DFT results

HfNbSi2 in Pmc21
functional: r²SCAN
cell volume per atom: 16.1 Å³ per atom

ScAl4Bi in I4/mmm
functional: r²SCAN+rVV10
cell volume per atom: 20.7 Å³ per atom

HfInBiSe in Cm
functional: r²SCAN+rVV10
cell volume per atom: 25.1 Å³ per atom

CuAu-I-type MnPt
functional: r²SCAN
cell volume per atom: 14.7 Å³ per atom
experiment: volume 13.79 Å³/atom (diffraction)

Fe2Pd3CuAl6 in P-3m1
functional: r²SCAN
cell volume per atom: 13.4 Å³ per atom

TiTaBi2 in P4bm
functional: r²SCAN+rVV10
cell volume per atom: 22.6 Å³ per atom

MnIr2O5 in P63/mmc
functional: r²SCAN+U
cell volume per atom: 11.2 Å³ per atom

PtSnS2 in Pc
functional: r²SCAN+rVV10
cell volume per atom: 21.1 Å³ per atom

ThC in C2/m, spin polarisation off
functional: r²SCAN
cell volume per atom: 20.0 Å³ per atom
experiment: ThC (Fm-3m): volume 24.46 Å³/atom (diffraction)

NaLiC2O4·8H2O in P-1
functional: r²SCAN+rVV10
cell volume per atom: 7.7 Å³ per atom

PtAu2O5 in Pmma
functional: r²SCAN
cell volume per atom: 14.5 Å³ per atom

Ga2Sn2O5 in C2/c
functional: r²SCAN+rVV10
cell volume per atom: 13.8 Å³ per atom

Zr2CuSi in P42/nmc
functional: r²SCAN
cell volume per atom: 17.9 Å³ per atom

Fe6ZnGa2 in Fmmm
functional: r²SCAN
cell volume per atom: 12.4 Å³ per atom

SrCaMoO5 in P21/c
functional: r²SCAN
cell volume per atom: 13.0 Å³ per atom

TlPbOF in P4/nmm
functional: r²SCAN+rVV10
cell volume per atom: 20.6 Å³ per atom

Zn2HfGeO6 in P21/c
functional: HSE
cell volume per atom: 12.6 Å³ per atom

PrCo2As2 in I4/mmm
functional: r²SCAN
cell volume per atom: 16.8 Å³ per atom

Al2TaO5 in Pnnm
functional: r²SCAN
cell volume per atom: 12.2 Å³ per atom

cubic perovskite SrSiO3
functional: r²SCAN
cell volume per atom: 9.8 Å³ per atom
experiment: SrSiO3 (C2/c): volume 14.92 Å³/atom (293 K, diffraction)

PdOsS3 in Pna21
functional: r²SCAN+rVV10
cell volume per atom: 16.1 Å³ per atom

SnWO3 in Cmcm
functional: r²SCAN+rVV10
cell volume per atom: 16.2 Å³ per atom

HfWO4 in P21/c, no spin
functional: r²SCAN
cell volume per atom: 11.7 Å³ per atom

Mn(SH)Br in Pmn21
functional: r²SCAN+rVV10
cell volume per atom: 18.5 Å³ per atom

SrCaFe2As3P in Pm
functional: r²SCAN
cell volume per atom: 20.8 Å³ per atom

AuCAs in P2/m
functional: r²SCAN+rVV10
cell volume per atom: 16.4 Å³ per atom

LiBH4 in P42/n
functional: r²SCAN
cell volume per atom: 8.5 Å³ per atom

Ni7O8 in Fm-3m
functional: HSE
cell volume per atom: 9.5 Å³ per atom

BaTi3Ga5 in Pmma
functional: r²SCAN
cell volume per atom: 19.9 Å³ per atom

Cr2WSe5 in P63
functional: r²SCAN+rVV10
cell volume per atom: 21.2 Å³ per atom

NiHf2O6 in P-1
functional: r²SCAN+U
cell volume per atom: 11.0 Å³ per atom

Co2NiCu3As3 in Amm2
functional: r²SCAN+rVV10
cell volume per atom: 12.7 Å³ per atom